Simulation summary

Crystal	Space group	System	Theory	Result	measured
ramsdellite TiO2	Pnma	+3% uniaxial strain along [010]	GFN1-xTB (tight binding)	mh* (harmonic average over directions) 1.241 m0; total energy per atom referenced to zero strain 6.641 meV atom⁻¹; σ (uniaxial, tension positive) 7.069 GPa	unstrained TiO2 (anatase, I41/amd): hole mass = 0.8 m_e
A-type Gd2O3	-	+1.5% isotropic strain within the (10-10) plane	rigid-ion Morse (force field)	volume per atom 14.9 Å3/atom	unstrained Gd2O3 (Ia-3): volume = 15.70 Å³/atom (diffraction)